DFT results

[GGA-PBE] 2H-GaCuO2 (P63/mmc) (remark: without LO-TO splitting): highest optical phonon frequency at Γ = 717 cm^-1 [observed: GaCuO2 (rhombohedral delafossite, R-3m): highest zone-centre phonon = 729 cm⁻¹ (Raman spectroscopy)]
[GGA-PBEsol] cubic perovskite AlYO3: directionally averaged hole effective mass (harmonic mean) = 0.727 mₑ, Hill shear modulus = 148.2 GPa, aggregate Young's modulus Y (VRH) = 361.9 GPa, single-crystal elastic constant C11 = 404.7 GPa, single-crystal elastic constant C12 = 122.0 GPa
[Stillinger-Weber (force field)] trigonal ordered Cd0.5Hg0.5Te0.875Se0.125 (P3m1), +1.6% isotropic strain within the (10-10) plane: cell volume per atom = 34 Å^3/atom
[r2SCAN meta-GGA] Ga4S3Te3 (Immm), at 1 GPa: a-axis lattice constant = 3.786 Å, unit-cell parameter b = 5.626 Å, cell parameter along the c axis = 20.55 Å, crystallographic density Dx = 5.750 g cm⁻³, mean nearest-neighbour distance = 2.618 Å, smallest first-neighbour distance of sulfur = 2.407 Å
[r²SCAN+D3(BJ)] tetragonal SrNa4S2F2 (P4/mmm): electron effective mass = 0.54 mₑ
[r2SCAN meta-GGA] monoclinic Ga2BaAs2 (P21/c), under an applied pressure of 4.5 GPa: computed minimum direct energy gap = 1.577 eV
[GGA-PBEsol] PbSn3O4, two-dimensional crystal (remark: without LO-TO splitting): highest optical phonon frequency at Γ = 520 cm^-1
[GGA-PBE] tetragonal WSnO5 (I4mm): softest optical mode frequency at q = 0 (negative if unstable) = -155.1 cm^-1
[PET-OMat-S (machine-learned potential)] hexagonal MoTiN2 (P-6) (remark: without LO-TO splitting): highest optical phonon frequency at Γ = 667 cm^-1
[PET-MAD-S 1.6+D3(BJ) (machine-learned potential)] rhombohedral Li5NCl2 (R-3m), under an applied pressure of 3 GPa: cell volume per atom = 12 Å^3/atom
[GW (G₀W₀@PBE)] cubic BSb: computed minimum direct energy gap = 3.090 eV
[GGA-PBEsol] orthorhombic Ni3Co2Si10 (Immm), -2% isotropic strain within the (001) plane: average DOS within approximately ±0.4 eV of the Fermi level = 0.168 states/eV per atom, strain-induced change in total energy = 11.78 meV/atom, average in-plane stress (tensile positive) = -7.565 GPa
[DFT-LDA] trigonal ordered Ge0.5Si0.5O2 (P321), P321 ordered phase, 25% dissimilar pairs (remark: doubtful: it includes the strain energy of another functional's geometry): relative energy E_rel (reference: P63 ordering) = -9.219 meV/atom
[GGA-PBEsol] CsCl-type CsI: ν_VRH = 0.244, longitudinal acoustic velocity (polycrystalline average) = 2.229 km s⁻¹, transverse acoustic velocity vT in polycrystalline form = 1.297 km s⁻¹, Debye characteristic temperature from elastic data = 119.9 K [observed: Poisson's ratio = 0.255 (298 K, adiabatic, Hill average of single-crystal elastic constants, ultrasonic), longitudinal speed of sound = 2.225 km/s (CsCl type, 286 K, Hill average from single-crystal constants, ultrasonic pulse), transverse speed of sound = 1.267 km/s (CsCl structure, polycrystal, derived from elastic constants and density, VRH average), Debye temperature = 100 K]
[MACE-MPA-0 (machine-learned potential)] spinel Cr2MgO4 (remark: not the ground state): Hill shear modulus = 60.36 GPa, aggregate Young's modulus Y (VRH) = 161.0 GPa, single-crystal elastic constant C11 = 219.0 GPa, single-crystal elastic constant C12 = 132.4 GPa, single-crystal elastic constant C44 = 75.40 GPa
[r2SCAN meta-GGA] CrW3CN3 (P3m1) (remark: doubtful: it includes the strain energy of another functional's geometry): formation energy per atom = -0.2 eV/atom
[SevenNet-l3i5 (machine-learned potential)] tetragonal AlFeBi2O6 (P4/mmm), under an applied pressure of 4.5 GPa: cell volume per atom = 11 Å^3/atom
[GGA-PBE] orthorhombic Ti2YKO6 (Amm2), constrained to the KLaTi2O6 lattice: mean nearest-neighbour distance = 2.018 Å, avg. NN distance at the Y site (12 neighbors) = 2.710 Å
[r2SCAN meta-GGA] FeOCl-type ZrNBr, constrained to the ZrNI lattice: electron effective mass = 0.47 mₑ
[PBE+U] monoclinic Al2Eu2Er4Si7 (C2/m): cell volume per atom = 21 Å^3/atom
[SevenNet-l3i5 (machine-learned potential)] MgCdAlGa3O8 (R3m): formation energy per atom = -2.1 eV/atom
[PET-OMat-S (machine-learned potential)] hexagonal FeMnIn2O6 (P-6m2), +1.5% isotropic strain within the (0001) plane: cell volume per atom = 12 Å^3/atom
[r²SCAN+rVV10] orthorhombic Sn2NiCu2Ag3 (Pmm2): average DOS within approximately ±0.2 eV of the Fermi level = 0.337 states/eV per atom
[GGA-PBE] hexagonal ZrN (P63/mmc), -1.5% isotropic strain within the (0001) plane: average DOS within approximately ±0.2 eV of the Fermi level = 0.278 states/eV per atom